{"compound": "LaRbS₂", "space_group": "R3̄m", "method": "GGA-PBEsol", "cell volume per atom [Å³ per atom]": 29.7, "measured": "volume 30.54 Å³/atom (293 K, diffraction)"}